Computed values

We ran BEEF-vdW on a phosphorus-for-silicon substitution (P<sub>Si</sub>) (site 1 of 5) in trigonal Ti<sub>3</sub>Si<sub>5</sub>C<sub>8</sub> in No. 156 (5% P-doped) and found that its maximum spin magnetic moment on a single atom is 0.074 μB.

We ran OFR2 on trigonal RhCs<sub>2</sub>F<sub>6</sub> in No. 164 and found that its maximum spin magnetic moment on a single atom is 0.699 μB.

When rhombohedral Ti<sub>14</sub>AgZn<sub>13</sub>O<sub>42</sub> in No. 146 is calculated with GGA-PBEsol, the maximum spin magnetic moment on a single atom is 0.391 μB.

When a manganese-for-iron substitution (Mn<sub>Fe</sub>) in cubic FeRuBa<sub>2</sub>O<sub>6</sub> in No. 225 (1/4 substitution) is calculated with GGA-PBEsol (remark: not the ground state), the maximum spin magnetic moment on a single atom is 3.434 μB.

Experimentally, Cu3P2O8 (P-1) has an ordered moment of 0.68 μB (for Cu). When Cu3P2O8 in R3 is calculated with r²SCAN (remark: not the ground state), the maximum spin magnetic moment on a single atom is 0.700 μB.

We ran HISS on a neutral lanthanum vacancy defect (Vac<sub>La</sub>) in tetragonal Fe<sub>2</sub>LaKO<sub>6</sub> in No. 123 (simulation box of 40 atoms) and found that its maximum spin magnetic moment on a single atom is 3.644 μB.

When the (11-20) surface of BaNbRhO6 in P312 (10.5 Å film) is calculated with GGA-PBEsol (remark: doubtful: the cells may be in different spin or electronic states, so their differences needn't come from the stated change), the maximum spin magnetic moment on a single atom is 0.508 μB.

We ran BLYP on a (0 0 1)-oriented tetragonal Ir<sub>4</sub>Mn surface in No. 87 (3.8 Å thick layer) (remark: not the ground state) and found that its maximum spin magnetic moment on a single atom is 4.006 μB.

We ran r²SCAN on a (1 0 0)-oriented tetragonal GdCsTe<sub>4</sub> surface in No. 125 (13.5 Å thick layer) and found that its maximum spin magnetic moment on a single atom is 6.811 μB.

When monoclinic NiAuBaF<sub>6</sub> in No. 5 is calculated with vdW-DF-cx, the maximum spin magnetic moment on a single atom is 1.593 μB.

When a (0 0 1)-oriented orthorhombic BiMnSe<sub>2</sub>Br surface in No. 62 (12.7 Å thick layer) is calculated with r2SCAN+rVV10 (remark: not the ground state), the maximum spin magnetic moment on a single atom is 4.561 μB.

We ran vdW-DF on triclinic H<sub>4</sub>MnPO<sub>5</sub>F in No. 2 and found that its maximum spin magnetic moment on a single atom is 4.569 μB.

When a freestanding sheet of rhombohedral GeTiSe<sub>3</sub> in No. 148 (2 ML) is calculated with LDA, the maximum spin magnetic moment on a single atom is 0.000 μB.

We ran r²SCAN on a tin-for-vanadium substitution (Sn<sub>V</sub>) in γ-vanadium dihydride (1/16 substitution) (remark: doubtful: the result may have an error that comes from the set-up or the analysis) and found that its maximum spin magnetic moment on a single atom is 1.495 μB.

We ran vdW-DF-C09 on rhombohedral CuAgF<sub>6</sub> in No. 148 (remark: doubtful: a missing or small moment may come from starting with too little spin, or none) and found that its maximum spin magnetic moment on a single atom is 0.000 μB.

When a neutral S vacancy (site 2 of 8) in VW2TaS8 in P3m1 (36-atom cell) is calculated with HSE06+D3(BJ), the maximum spin magnetic moment on a single atom is 0.344 μB.

When a (1 0 0)-oriented tetragonal MnNaRb<sub>2</sub>F<sub>6</sub> surface in No. 139 (5.9 Å thick layer) is calculated with r2SCAN+rVV10, the maximum spin magnetic moment on a single atom is 3.382 μB.

When triclinic CuRb<sub>4</sub>Si<sub>2</sub>O<sub>7</sub> in No. 2 is calculated with r2SCAN+D4, the maximum spin magnetic moment on a single atom is 0.617 μB.

In experiments on Cr2TeO6 (P42/mnm), the ordered moment is 2.5 μB (tetragonal, for Cr, neutron diffraction). We ran HSE03 on Cr2TeO6 in P42/mnm and found that its maximum spin magnetic moment on a single atom is 2.602 μB.

When an arsenic-for-tellurium substitution (As<sub>Te</sub>) in cubic Cs<sub>6</sub>OTe<sub>2</sub> in No. 225 (25% As-doped) is calculated with r²SCAN (remark: doubtful), the maximum spin magnetic moment on a single atom is 0.846 μB.

When tetragonal Mo<sub>2</sub>YLaO<sub>8</sub> in No. 119 is calculated with HSE, the maximum spin magnetic moment on a single atom is 0.526 μB.

As measured, Ru2CaSr3O9 (P21/c) has an ordered moment of 1.77 μB (for Ru, 1.5 K, neutron powder diffraction). We ran TM on monoclinic Ru<sub>2</sub>CaSr<sub>3</sub>O<sub>9</sub> in No. 14 (remark: not the ground state; doubtful) and found that its maximum spin magnetic moment on a single atom is 1.830 μB.

When a (0 0 1)-oriented tetragonal ULiN<sub>2</sub> surface in No. 141 (8.3 Å thick layer) is calculated with r²SCAN, the maximum spin magnetic moment on a single atom is 1.099 μB.

When a nitrogen-for-oxygen substitution (N<sub>O</sub>) in tetragonal calcium tungstate in No. 141 (1/24 substitution) is calculated with r2SCAN0 (remark: doubtful: differences from other cells or methods may come from unequal k-meshes, smearings or other settings), the maximum spin magnetic moment on a single atom is 0.651 μB.